Computed values

At the r2SCANh level, mercurous fluoride (No. 139) shows a calculated direct gap E_g^dir of 3.65 eV.
At the PBE level, Gd(NO3)(OH)2 (P21) shows a lattice parameter along the a axis of 6.481 Å, a b-axis length of 3.760 Å, a c-axis lattice parameter of 7.931 Å and a unit cell parameter beta of 95.53 deg.
Measurements on CsBr (Pm-3m) find a static permittivity of 6.67. At the HSE06+D3 level, CsCl-type CsBr (Pm-3m) shows an ε(0) of 6.8.
According to r2SCAN+D4, yttrium barium copper oxide (No. 47) (remark: without LO-TO splitting) has a highest optical phonon frequency at Γ of 584 cm⁻¹.
According to LAK, CdI2-type manganese(II) iodide has a volume of 36.2 Å^3/atom.
As measured, InTiNi2 (Fm-3m) has a = 6.099 Å (Cu2MnAl type). At the revPBE level, InTiNi2 (No. 225) shows a lattice parameter along the a axis of 6.168 Å.
When RbC8 (Fddd) is measured, the Debye temperature is 361.9 K (calorimetric, low-temperature calorimetry). According to r2SCANh, RbC8 (Fddd) has a Debye temperature (Θ_D) of 768 K.
In experiments on YbS (Fm-3m), the volume is 22.87 Å³/atom (diffraction). At the r2SCAN-L level, rock-salt YbS (Fm-3m) shows a volume of 21.5 Å^3/atom.